DFT results

Within r²SCAN, BaMg4In8 (space group I4/mmm) is found to have a λ<sub>e</sub>-ph of 0.59, a share of the total EPC constant due to the three lowest-frequency phonon branches of 18 %, a T<sub>c</sub> of 1.3 K, a T<sub>c</sub>^aniso of 1.3 K, a T<sub>c</sub>^McMillan of 1.4 K and a critical temperature T<sub>c</sub> estimated with the Allen–Dynes equation of 1.5 K.
Within GGA-PBEsol, GdNi<sub>2</sub>B<sub>2</sub>C (gadolinium nickel borocarbide) (space group No. 139) is found to have a λ<sub>ep</sub> (minority spin) of 0.47 and a transport e-ph coupling strength of minority-spin electrons of 0.56.
Ti<sub>2</sub>Nb<sub>2</sub>C<sub>3</sub> (space group No. 12) was studied in r²SCAN, where its λ<sub>e</sub>-ph equals 0.32, its share of the total EPC constant due to the three lowest-frequency phonon branches equals 33 %, its T<sub>c</sub> equals 0.00 K, its T<sub>c</sub>^aniso equals 0.12 K, its Sommerfeld constant γ including the electron-phonon factor (1 + λ) equals 6.9 mJ/(K² mol of formula units) and its spin-summed Fermi-level DOS equals 0.32 per eV per atom.
Within r²SCAN, Mo2C (space group Pnnm) is found to have a λ<sub>e</sub>-ph of 0.74, a share of the total EPC constant due to the three lowest-frequency phonon branches of 29 %, a T<sub>c</sub> of 7.9 K, a T<sub>c</sub>^aniso of 8.4 K, a T<sub>c</sub>^McMillan of 8.6 K and a critical temperature T<sub>c</sub> estimated with the Allen–Dynes equation of 8.9 K. In experiments on Mo2C (Pbcn), the electron–phonon coupling constant is 0.51 (polycrystal, by McMillan's formula, inverted McMillan formula). In experiments on Mo2C (phase not stated), the superconducting temperature is 2.78 K (possibly carbon-deficient).